## In1 N3 Sc2 [P-3m1]
PBEsol results
calculated band gap: 0.95 eV

## anatase-type ZrO2 [I41/amd]
HSE06 results
calculated band gap: 5.57 eV
measured: ZrO2 (phase not stated): band gap = 5.8 eV (indirect)

## hexagonal diamond silicon [P63/mmc]
HSE06@PBE results
calculated band gap: 0.94 eV
measured: band gap = 1.2 eV (4-layer polytype, optical transmission)

## Hf1 Se4 Sn1 [P2/m]
r2SCAN+rVV10 results
calculated band gap: 0.00 eV

## Ge2 O6 Sn1 [C2]
GW (G₀W₀@PBE) results
calculated band gap: 4.66 eV

## cubic double perovskite BYNO, (111) biaxial strain, ε_∥ = +1%, ε_⊥ = 0
HSE06@PBE results
calculated band gap: 4.74 eV
measured: unstrained Ba2YNbO6 (Fm-3m): band gap = 3.8 eV (powder, diffuse reflectance)

## Al2 As1 In4 P5 [Pmm2], same cell size and shape as Ga4Al2P5As
r2SCAN results
calculated band gap: 1.50 eV

## wurtzite BAs [P63mc], -1% biaxial strain in the (0001) plane
PBEsol results
calculated band gap: 1.09 eV
measured: unstrained BAs (zincblende, F-43m): band gap = 1.83 eV (single crystal, UV-Vis transmission)

## niobium tetratelluride [P4/mcc]
HSEsol results
calculated band gap: 0.00 eV
measured: band gap = 0 eV (metallic, no gap)

## Cs1 Li2 Sb1 [Fm-3m]
HSEsol results
calculated band gap: 1.24 eV

## 3R-gallium selenide, +2.4% biaxial strain parallel to (0001)
HSE06@PBE results
calculated band gap: 1.06 eV
measured: unstrained GaSe (R3m): band gap = 2.0 eV

## As3 In5 P2 [R3m]
HSEsol results
calculated band gap: 0.61 eV
measured: As3 In5 P2 (alloy, F-43m): band gap = 0.79 eV (film, 77 K, photoluminescence)

## MgB2Br8 [P-3m1]
PBE0@PBE results
calculated band gap: 4.03 eV

## Li2 Pt5 Zn5 [Cmm2], (001) biaxial strain, ε_∥ = -1.5%, ε_⊥ = 0
PBEsol results
calculated band gap: 0.00 eV

## In1 Sb1 Se3 [R3m], same cell size and shape as BiSbSe3
LDA results
calculated band gap: 0.40 eV
measured: unstrained In1 Sb1 Se3 (α, orthorhombic): band gap = 1.1 eV

## S1 Sb2 Se2 [P3m1], pressure: 3 GPa
HSE06 results
calculated band gap: 0.41 eV
measured: S1 Sb2 Se2 (alloy, Pnma): band gap = 1.25 eV (nanostructure, optical absorption)